At the BEEF-vdW level, In2SSe (space group P63mc, No. 186) shows a theoretical largest energy gap near the Fermi level of 0.708 eV and a theoretical energy separation between the highest filled and lowest empty states of 0.708 eV.

At the GGA-PBEsol level, the (010) surface plane of MnFe4Ni intermetallic (space group Amm2, No. 38) (8.5-Å-thick slab) shows a mean nearest-neighbour (NN) spacing of 2.355 Å, a film thickness measured between the outermost atomic centers of 7.400 Å and a shortest interatomic distance d_min of 2.246 Å.

According to HSE, the (110) surface plane of Rh4Pt intermetallic (space group I4/m, No. 87) (8.5-Å-thick slab) has a DOS near EF (about ±0.2 eV) of 1.092 states/eV per atom.

According to MACE-MPA-0+D3(BJ) (machine-learned potential), K2PtIBr3 (space group Amm2) has a K0 of 13 GPa.

At the GGA-PBEsol level, a neutral Y-on-W antisite in NaYCoWO6 (space group P21) (40-atom cell, from the pure elements) shows an E_f of -0.4 eV.

At the MS-PBEl level, a Na-for-Zn substitution (Na_Zn) in ZnO2 (zinc oxide) (space group Pa-3, No. 205) (1 in every 16 substituted) shows a theoretical largest energy gap near the Fermi level of 2.939 eV and a theoretical energy separation between the highest filled and lowest empty states of 0.000 eV. Measurements on ZnO2 (Pa-3) find a band gap of 4.5 eV (nanostructure, optical measurement).

According to HISS, a F-for-O substitution (F_O) in tistarite (O3Ti2) (16.7% F substitution) has a DOS near EF (about ±0.4 eV) of 0.205 states/eV per atom.

According to MS-PBEl, Lu substituting for Hf in Ba3Hf2O7 (space group I4/mmm) (1 in 4) has a largest local magnetic moment (spin contribution) of 0.233 μ_B.

At the HSE level, the (110) surface plane of KLiMgO2 (potassium lithium magnesium oxide) (space group C2/m, No. 12) (9.5-Å-thick slab) shows a theoretical Eg of 3.2 eV.

According to r²SCAN+D4, the neutral As vacancy (V_As) (next to 3 Al and 1 Ga) in Al3As3GaP (space group P3m1, No. 156) (32-atom supercell, referenced to the pure elements) has an E_f of 4.3 eV.

At the HSEsol level, a neutral Ir vacancy in BaIr (space group P63/mmc) (32-atom cell) (remark: doubtful) shows a DOS near EF (about ±0.4 eV) of 0.527 states/eV per atom.

According to vdW-DF2, a Cd-for-In substitution (Cd_In) (next to 4 As) in As4In5N (space group I-4, No. 82) (1 in every 20 substituted) has an energy of substitution of 0.7 eV.